With r2SCAN+rVV10, we obtain for sphalerite-type CdSe a calculated least direct gap of 1.02 eV. Measurements on it find a band gap of 1.7 eV (sphalerite, 300 K, direct).
Calculations on LaB₆ (Pm-3m, no. 221) with PBE0 yield an isotropic shear modulus of 132 GPa, an isotropic Young's modulus of 320 GPa, an isotropic Poisson's ratio of 0.210, an elastic constant C11 of 496 GPa, an elastic constant C12 of 27.2 GPa and an elastic constant C13 of 27.2 GPa. In the lab, it shows a Young's modulus of 400 GPa, a Poisson's ratio of 0.2, a C11 of 453 GPa and a C12 of 18 GPa (single crystal, 200 K, ultrasonic).
Calculations on pyrochlore-type La₂Zr₂O₇ with revPBE yield a calculated least direct gap of 4.06 eV.
Calculations on B20 PtAl (P2₁3, no. 198) with DFT-PBE yield an energy of formation of -1.0 eV/atom. As measured, it has a formation enthalpy of -47.95 kcal/mol (298 K).
With DFT-r2SCAN, we obtain for CsCl-type YRh a lattice constant a of 3.418 Å. In experiments on it, a = 3.41 Å (CsCl type, 298 K).
Calculations on half-Heusler TiNiSn (F-43m, no. 216) with vdW-DF2 yield an energy of formation of -0.4 eV/atom.
With r2SCAN+D4, we obtain for spinel CdFe2O4 (Fd-3m) an energy of formation of -1.6 eV/atom. In the lab, CdFe2O4 (Fd-3m) shows a formation enthalpy of -1065 kJ/mol (298 K).
With BEEF-vdW, we obtain for Re₂O₇ (P2₁2₁2₁, no. 19) a lattice constant a of 5.654 Å, a lattice constant b of 13.119 Å and a lattice constant c of 15.862 Å. In experiments on it, a = 5.448, b = 12.508, c = 15.196 Å (diffraction, on the paper's own axes).
Calculations on rock salt HfN (Fm-3m, no. 225) with B3LYP yield an elastic constant C33 of 566 GPa, an elastic constant C44 of 120 GPa and an elastic constant C66 of 120 GPa. Experiment gives it a C44 of 150 GPa (rock salt).
Calculations on galaxite (MnAl₂O₄) with HSEsol yield a volume of 10 Å³/atom.
Calculations on K₂PdSe₁₀ (Pbam, no. 55) with optB86b-vdW yield an energy of formation of -0.4 eV/atom.
Calculations on rock salt CaTe with r2SCAN0 yield an isotropic shear modulus of 27.1 GPa, an isotropic Young's modulus of 66.5 GPa, an isotropic Poisson's ratio of 0.226, an elastic constant C11 of 91.4 GPa, an elastic constant C12 of 15.1 GPa and an elastic constant C13 of 15.1 GPa.
With LAK, we obtain for zinc-blende BeS (F-43m) a calculated band gap of 4.1 eV. Experimentally, BeS (F-43m) has a band gap of 5.5 eV.
Calculations on ZnCr2O4 (Fd-3m) with r2SCAN+D3 yield an energy of formation of -2.3 eV/atom. When it is measured, the formation enthalpy is -1550 kJ/mol (298 K, thermochemical tables).
With HSE06+D3, we obtain for HfGeO₄ (I4₁/a, no. 88) a bulk modulus of 249 GPa. When it is measured, the bulk modulus is 242 GPa (high-pressure angle-dispersive powder X-ray diffraction).
Calculations on CaZnOS (P6₃mc, no. 186) (structure from r2SCAN relaxation) with HLE17 yield a calculated band gap of 3.9 eV. As measured, it has a band gap of 4.27 eV (powder, diffuse reflectance).